Simulation summary

InGaSe3 in R3c by PBE (remark: doubtful) → density of states N(E) averaged over approximately EF ± 0.2 eV 0.036 states/eV per atom
orthorhombic Ag2O4TlV in Pmn21, No. 31 by r2SCAN → magnetization M 0.0 μ_B/atom
monoclinic AlAs5Ga6P2 in Cm, No. 8, +0.5% uniaxial strain along [100] by SevenNet-l3i5 (machine-learned potential) → volume per atom 23 Å^3/atom
rhombohedral B6Ba2NiO12 in R-3, No. 148 by PBEsol → crystal density 4.183 g cm⁻³, mean nearest-neighbour distance 1.518 Å, cell parameter a 7.032 Å, c lattice constant 16.41 Å, average distance from the Ni site to its 6 nearest neighbors 2.092 Å
triclinic ordered PbS0.5Se0.5 in P-1, No. 2, C2/m order by PBEsol (remark: doubtful: the gap is so narrow that the bands may be crossed or inverted) → computed band gap 0.1 eV [expt.: PbS0.5Se0.5 (alloy, Fm-3m): band gap = 0.33 eV (300 K)]
BiSb3Te6 in R3m by PBE+D3(BJ) → volume per atom 32 Å^3/atom
orthorhombic Al3AsP2 in Imm2, No. 44, -2.25% uniaxial strain along [001], other dimensions held by PBEsol → elastic strain energy 4.195 meV per atom, stress along the uniaxial loading direction (positive for tension) -2.754 GPa
orthorhombic C2Hf4N3Zr in Imm2, No. 44, +0.5% biaxial strain in the (001) plane by PBE → maximum distance from Zr to its first-shell neighbors 2.375 Å, lattice strain perpendicular to the (001) planes -0.274 %
rock-salt SnSb in Fm-3m by PBE → volume per atom 30 Å^3/atom [expt.: volume = 28.79 Å³/atom (diffraction)]
hexagonal CrI2P2W in P-6m2, No. 187, on the lattice of WMoP2I2 by rev-vdW-DF2 (remark: doubtful) → density of states N(E) averaged over approximately EF ± 0.2 eV 0.713 states/eV per atom
MoSSe, two-dimensional structure by r2SCAN → ionisation energy 5.8 eV
orthorhombic ordered Hf0.25Zr0.5Ti0.25N in Imm2, No. 44, +0.75% biaxial strain in the (001) plane by PBE → cell parameter a 3.152 Å, cell length b 10.89 Å, c lattice constant 5.388 Å, crystal density 8.347 g cm⁻³, mean nearest-neighbour distance 2.235 Å, minimum first-shell coordination distance d_min of Ti 2.222 Å
rhombohedral ordered In0.75Ga0.25As0.5Sb0.5 in R3m, No. 160, +0.5% uniaxial strain along [11-20] by PBE → c lattice constant 43.73 Å, crystal density 5.322 g cm⁻³, mean nearest-neighbour distance 2.690 Å, minimum first-shell coordination distance d_min of Ga 2.686 Å, maximum distance from Ga to its first-shell neighbors 2.723 Å, mean ε_trans -0.147 %
tetragonal ordered InAs0.5P0.5 in P-4m2, No. 115, -2.4% biaxial strain in the (001) plane by GFN1-xTB (tight binding) (remark: without LO-TO splitting) → maximum zone-center phonon frequency (no LO-TO splitting) 335 cm⁻¹
Bi3S2Sb3SeTe6, two-dimensional structure, +0.8% biaxial strain in its plane by PBE+D3(BJ) (remark: doubtful) → electron affinity 4.3 eV
LiLaSb2O7 in I-4m2, -3% biaxial strain in the (001) plane by LDA → CBM effective mass 0.26 m0
Ca2TiMoO6 in I4/m by PBE → volume per atom 12 Å^3/atom
orthorhombic ordered Hf0.25Ti0.75O2 in Cmmm, No. 65, -1.5% biaxial strain in the (100) plane by r2SCAN → orientationally averaged effective hole mass (harmonic average) 2.335 m0, elastic strain energy 9.799 meV per atom, average in-plane stress (tensile positive) -9.576 GPa
fcc calcium, at 1 GPa by PBE → density of states N(E) averaged over approximately EF ± 0.2 eV 1.279 states/eV per atom, average Fermi velocity 3.673 10⁵ m/s, unscreened plasma energy averaged over polarisation directions 4.097 eV, direction-averaged ρλ 12.03 10⁻¹⁶ Ω m²
CuGa5S8 in P-42m by PET-OMat-S+D3(BJ) (machine-learned potential) → stiffness matrix element C44 41.76 GPa, Voigt-Reuss-Hill Poisson ratio ν_VRH 0.232, longitudinal acoustic velocity (polycrystalline average) 4.923 km s⁻¹, transverse acoustic velocity vT in polycrystalline form 2.910 km s⁻¹, elastic-constant Debye temperature TD 352.5 K
MgAg5Cd4 in P4/mmm, -1% biaxial strain in the (110) plane by r2SCAN → density of states N(E) averaged over approximately EF ± 0.2 eV 0.240 states/eV per atom, elastic strain energy 2.155 meV per atom, average in-plane stress (tensile positive) -1.741 GPa
tetragonal GdNaO6Ti2 in I-42m, No. 121 by HSE06 → computed band gap 3.7 eV
orthorhombic ordered Zr0.5Ti0.5WSi2 in Pmm2, No. 25 by PET-OMat-S (machine-learned potential) → lowest zone-centre optic mode frequency (negative when imaginary) 43.14 cm⁻¹
orthorhombic NbO4V in Pmma, No. 51, +3% uniaxial strain along [010] by MACE-MPA-0 (machine-learned potential) → elastic strain energy 6.599 meV per atom, stress along the uniaxial loading direction (positive for tension) 3.772 GPa
B2 AuZn by rVV10 → density of states N(E) averaged over approximately EF ± 0.2 eV 0.243 states/eV per atom, average Fermi velocity 14.81 10⁵ m/s, VRH shear modulus G 16.40 GPa, isotropic Young's modulus in the Voigt–Reuss–Hill (VRH) scheme 46.88 GPa, stiffness matrix element C11 115.6 GPa, stiffness matrix element C12 108.2 GPa [expt.: C11 = 147.4 GPa (single crystal, experiment), C12 = 133.9 GPa (single crystal, experiment)]
monoclinic CoNiPdPt in Pm, No. 6 by PBEsol → cell parameter a 5.321 Å, cell length b 2.660 Å, c lattice constant 7.687 Å, crystal density 13.63 g cm⁻³, mean nearest-neighbour distance 2.587 Å, ∠(a, c) of the conventional cell 110.2 degrees
monoclinic ordered ZnGe0.5Si0.5N2 in P21, No. 4, +2.25% shear strain between [001] and [010] by PBE (remark: doubtful) → orientationally averaged effective hole mass (harmonic average) 0.814 m0
orthorhombic C4CoDy2 in Ibam, No. 72 by PBE → volume per atom 13 Å^3/atom
orthorhombic Cu3Ni3Sn2 in Pmm2, No. 25, -0.5% biaxial strain in the (001) plane by PBEsol → density of states N(E) averaged over approximately EF ± 0.2 eV 0.545 states/eV per atom, elastic strain energy 0.405 meV per atom, average in-plane stress (tensile positive) -1.041 GPa
orthorhombic LiO8Ta3 in Pmmn, No. 59 by PW91 → computed band gap 3.1 eV
Pb3Ti2SnO9 in P4/mmm, at 12 GPa by r2SCAN → cell parameter a 3.919 Å, c lattice constant 11.71 Å, crystal density 9.048 g cm⁻³, mean nearest-neighbour distance 2.095 Å, minimum first-shell coordination distance d_min of Pb 2.729 Å, maximum distance from Pb to its first-shell neighbors 2.830 Å
MgS in P63mc by CHGNet 0.3.0 (machine-learned potential) → volume per atom 23 Å^3/atom [expt.: MgS (Fm-3m): volume = 17.61 Å³/atom (diffraction)]